First-principles data

- MgZrCd (P4/nmm): AM05 volume 21.0 Å³/atom
- SbAsP6 (R3): DFT (r2SCAN) volume 22.1 Å³/atom
- wurtzite magnesium telluride (P6_3mc): MACE-MPA-0 (machine-learned potential) volume 34.5 Å³/atom [measured: volume 32.42 Å³/atom (diffraction)]
- Sc2InAlN4 (Pm): MACE-MPA-0 (machine-learned potential) volume 13.6 Å³/atom
- Hf3Co (P4/mmm): DFT (PBEsol) volume 18.1 Å³/atom
- Ga2Al4P5As (P3m1): DFT (LDA) volume 20.4 Å³/atom
- YAlPAs (R3m): MS1 volume 27.2 Å³/atom
- Au3Al (P4/mmm): r2SCAN+SOC volume 16.7 Å³/atom
- SrCa2Sb2 (P-3m1): DFT (r2SCAN) volume 36.7 Å³/atom
- YNbO4 (I41/amd): DFT (r2SCAN) volume 14.6 Å³/atom [measured: YNbO4 (C2/c): volume 12.36 Å³/atom (diffraction)]
- LaAgZnGa2 (I-4m2): MACE-MPA-0 (machine-learned potential) volume 20.9 Å³/atom
- VRu3B (Pm-3m): r2SCAN+rVV10 volume 12.7 Å³/atom
- rock-salt indium mononitride, biaxial ε∥ = -1.6%, (110) plane: DFT (r2SCAN) volume 12.3 Å³/atom [measured: unstrained InN (P63mc): volume 15.39 Å³/atom (diffraction)]
- VMoSi3Ge (Cm), biaxial ε∥ = +3%, (100) plane: PET-MAD-S 1.6 (machine-learned potential) volume 13.9 Å³/atom
- In4AuCu (I422): DFT (r2SCAN) volume 20.9 Å³/atom
- CaAgInSi2 (I-4m2): MACE-MPA-0 (machine-learned potential) volume 20.9 Å³/atom
- YPt4In (F-43m): DFT (PBEsol) volume 17.9 Å³/atom
- MoPt2-type CrNi2 (Immm): DFT (PBEsol) volume 10.5 Å³/atom
- BeZn4Se5 (I-4): DFT (r2SCAN) volume 21.5 Å³/atom
- Rb3I2Cl (Cmcm): hybrid DFT (HSE06) volume 46.7 Å³/atom
- aluminium monoxycarbide (P-4m2), biaxial ε∥ = +1.5%, (001) plane: MACE-MPA-0 (machine-learned potential) volume 11.4 Å³/atom
- ZnSe (P63/mmc): rSCAN volume 18.9 Å³/atom [measured: ZnSe (F-43m): volume 22.55 Å³/atom (diffraction)]
- LaYSn2 (P4/mmm): hybrid DFT (HSE06) volume 28.6 Å³/atom
- Pt3Ag2Cu (P-3m1), [11-20] axis strained uniaxially by -1%: DFT (PBEsol) volume 14.8 Å³/atom
- hexagonal moly disilicide, biaxial ε∥ = -2.4%, (10-10) plane: BEEF-vdW volume 13.0 Å³/atom [measured: unstrained MoSi2 (I4/mmm): volume 13.42 Å³/atom (diffraction)]
- AgZn5 (P-62m): HISS volume 15.0 Å³/atom
- Ga2PN (P4/mmm), -2.4% biaxial strain in the (001) plane: PET-OMAD-S (machine-learned potential) volume 12.8 Å³/atom
- Mg3Te2Cl2 (I213): hybrid DFT (HSE06) volume 25.2 Å³/atom
- chalcopyrite beryllium silicon nitride (I-42d), at p = 5 GPa: DFT (PBEsol) volume 8.2 Å³/atom [measured: BeSiN2 (Pna21) at ambient pressure: volume 8.36 Å³/atom (diffraction)]
- CaSc2ZrO6 (R3), at p = 5 GPa: DFT (PBEsol) volume 12.0 Å³/atom
- ordered In0.5Ga0.5P0.75As0.25 (Cmm2): hybrid DFT (HSE06) volume 23.6 Å³/atom
- NiPdIn2 (P4/mmm): DFT (r2SCAN) volume 16.4 Å³/atom